Computed values

crystal	symmetry	case	functional	result	measured
(11-20) MgS2 surface	R-3m	5.9 Å film	vdW-DF-cx	electron affinity χ 3.61 eV	-
alpha-Al2O3	R-3c	(0001) surface, 8.7 Å film	DFT (PBEsol)	electron affinity χ 1.84 eV	Al2O3 (amorphous): electron affinity 3 eV
rock-salt TaC	Fm-3m	O atom occupying a C lattice site (OC), 1 in 16	MS2	density of states within about 0.4 eV of the Fermi energy 0.290 states/eV per atom	-
ZrW2TiSi4	Pmm2	Bi substituting for Si (next to 6 Si, 1 Ti, 3 W and 2 Zr), 1 in 16	DFT (PBE)	density of states within about 0.4 eV of the Fermi energy 0.582 states/eV per atom	-
(100) C54 TiSi2 surface	-	3.6 Å film	DFT (PBEsol)	vacuum work function 3.95 eV	TiSi2 (Fddd): work function 4.53 eV (photoemission in ultrahigh vacuum)
In4Al3GaSb8	I-4m2	-	DFT (PBEsol)	mean atomic volume 31.8 Å3/atom	-
WSiC2	P6_3mc	Bi atom occupying a Si lattice site (BiSi), 1 in 8	PET-OMAD-S (machine-learned potential)	substitution energy 4.10 eV	-
pyrite-type CuS2	-	neutral S vacancy defect (VS), 24-atom cell, S-rich	PET-OMAD-S (machine-learned potential)	formation energy 1.15 eV	-